Calculated properties

HSE03 gives orthorhombic GeS (space group Pnma) a calculated smallest direct gap of 1.605 eV. When GeS (Pnma) is measured, the smallest direct gap is 1.6 eV (single crystal, room-temperature absorption). PBE gives the (0001) surface of WPb2 (space group P6222) (7.6 Å film) a mean distance to the nearest neighbour of 2.919 Å, a distance between the film's outermost nuclei of 5.611 Å and a shortest distance between two atoms of 2.736 Å.